Computed values

PtVSe2Te2 [P2/m]; HSEsol; magnetization M: 0.32 μB/atom
BiAuCl$_4$ [C2/m]; PBE+D4; formation energy: -0.66 eV/atom
TiCs$_3$F$_7$ [P4/mbm]; DFT-PBE (remark: doubtful); average electron effective mass: 9.03 m_0
YLiCs$_2$Cl$_6$ [P4/mmm], ordering with P4/mmm symmetry, 67% of pairs unlike; DFT-PBEsol; volume: 28.3 A^3/atom [measured: YLiCs2Cl6 (Fm-3m): volume 28.82 Å³/atom (diffraction)]
Ga$_2$TaSc [Pmmm]; MACE-MPA-0 (machine-learned potential); lowest q = 0 optical phonon frequency ν$_{opt}$ (minus sign if imaginary): 66.08 cm^-1
ZnKP [P6$_3$/mmc], +1% equibiaxial strain in (0001); HSE06@PBE; calculated E$_g$ (direct): 1.647 eV
SnPtLu [P$\bar{6}$2m], +3% (0001) biaxial strain, out-of-plane dimension fixed; DFT-r2SCAN; density of electronic states g(E) within roughly 0.2 eV on either side of the Fermi level: 0.354 states/eV per atom; strain energy E$_s$: 30.16 meV per atom; avg. in-plane stress (+ = tension): 7.375 GPa
AlYN$_2$ [R$\bar{3}$m]; DFT-PBEsol; Debye temperature from elastic constants: 646.9 K